Simulation summary

Calculations on Ga5In2Mg4 in P2/m with the RPA on formation and cohesion (on r2SCAN's orbitals) yield a cohesive energy by the RPA of 2.26 eV per atom.
Calculations on Ti2InN in P63/mmc with the RPA on formation and cohesion (on r2SCAN's orbitals) yield a cohesive energy by the RPA of 5.20 eV per atom.
Calculations on FeMn7 in Fm-3m with the RPA on formation and cohesion (on r2SCAN's orbitals) yield a cohesive energy by the RPA of 2.62 eV per atom.
Calculations on Ta2Si (ditantalum silicide) in I4/mcm with the RPA on formation and cohesion (on r2SCAN's orbitals) yield a cohesive energy by the RPA of 7.42 eV per atom and a formation energy by the RPA of -0.549 eV per atom. In experiments on Ta2Si (I4/mcm), the formation enthalpy is -30.7 kcal/mol (tetragonal).
Calculations on Au3Pd in I4/mmm with the RPA on formation and cohesion (on r2SCAN's orbitals) yield a cohesive energy by the RPA of 3.43 eV per atom and a formation energy by the RPA of -0.07 eV per atom. In experiments on Au3Pd (alloy, Fm-3m), the formation enthalpy is -32 kJ/mol (298 K, direct reaction calorimetry).
With the RPA on formation and cohesion (on r2SCAN's orbitals), we obtain for wurtzite aluminum nitride in P63mc a cohesive energy by the RPA of 5.61 eV per atom and a formation energy by the RPA of -1.61 eV per atom. When it is measured, the cohesive energy is 5.7883 eV per atom (enthalpy of atomisation at 298.15 K) and the formation enthalpy is -318.4 kJ/mol (wurtzite, 300 K).
With the RPA on formation and cohesion (on r2SCAN's orbitals), we obtain for AlCoFe2 in Immm a cohesive energy by the RPA of 4.15 eV per atom.
With the RPA on formation and cohesion (on r2SCAN's orbitals), we obtain for CaCu4Sn in F-43m a cohesive energy by the RPA of 3.23 eV per atom.
With the RPA on formation and cohesion (on r2SCAN's orbitals), we obtain for Ni3Zn in I4/mmm a cohesive energy by the RPA of 3.64 eV per atom and a formation energy by the RPA of -0.17 eV per atom.
With the RPA on formation and cohesion (on r2SCAN's orbitals), we obtain for ordered Sr0.5Ca0.5AlSiN3 in P1 a cohesive energy by the RPA of 5.35 eV per atom and a formation energy by the RPA of -1.42 eV per atom.
Calculations on ZnTi3O in Pm-3m with the RPA on formation and cohesion (on r2SCAN's orbitals) yield a cohesive energy by the RPA of 4.63 eV per atom.
Calculations on BaZnO2 (barium zincate) in P3121 with the RPA on formation and cohesion (on r2SCAN's orbitals) yield a cohesive energy by the RPA of 4.27 eV per atom and a formation energy by the RPA of -2.32 eV per atom.
Calculations on Ca3TeO6 (calcium orthotellurate) in P21/c with the RPA on formation and cohesion (on r2SCAN's orbitals) yield a cohesive energy by the RPA of 4.82 eV per atom and a formation energy by the RPA of -2.65 eV per atom.
Calculations on C40 tantalum disilicide in P6422 with the RPA on formation and cohesion (on r2SCAN's orbitals) yield a cohesive energy by the RPA of 6.10 eV per atom and a formation energy by the RPA of -0.44 eV per atom. Experiment gives it a formation enthalpy of -119.3 kJ/mol (298 K).
Calculations on ordered BeTe0.5Se0.5 in R3m with the RPA on formation and cohesion (on r2SCAN's orbitals) yield a cohesive energy by the RPA of 3.50 eV per atom and a formation energy by the RPA of -0.76 eV per atom.
With the RPA on formation and cohesion (on r2SCAN's orbitals), we obtain for Li2SrSiSe4 in I-42m a cohesive energy by the RPA of 3.69 eV per atom and a formation energy by the RPA of -1.40 eV per atom.